orthorhombic iodine (Cmce) / LAK / lattice constant a: 7.601 Å / lattice constant b: 4.887 Å / lattice constant c: 9.941 Å; vs measured: a = 7.258, b = 4.783, c = 9.824 Å (293 K, selected crystallographic value, on the paper's own axes)
MnBr2 (P-3m1) / optB88-vdW / lattice constant a: 3.851 Å / lattice constant c: 6.218 Å; vs measured: a = 3.868 Å (CdI2 type)
L21 Ni2TiSn / vdW-DF2 / lattice constant a: 6.268 Å; vs measured: a = 6.089 Å (diffraction)
monoclinic Sr2CaWO6 / vdW-DF2 / lattice constant a: 5.876 Å / lattice constant b: 6.000 Å / lattice constant c: 10.226 Å / cell angle β: 125.18 degrees; vs measured: a = 5.77, b = 5.854 Å (powder X-ray diffraction, on the paper's own axes)